Computed values

## Al6GaP3As4 [R3m]
GFN1-xTB (tight binding) results
mean atomic volume: 21.7 Å3/atom

## HgIn2Se4 [P-42m, tetragonal]
r2SCAN+D3(BJ) results
mean atomic volume: 28.7 Å3/atom
measured: HgIn2Se4 (I-4): volume 28.00 Å³/atom (diffraction)

## CO2 [P42/mnm, tetragonal], at p = 6 GPa
DFT (LDA) results
mean atomic volume: 9.9 Å3/atom
measured: CO2 (Pa-3) at ambient pressure: volume 14.82 Å³/atom (150 K, diffraction)

## TiRhPtAl [I-4m2]
DFT-HSE06 results
mean atomic volume: 14.3 Å3/atom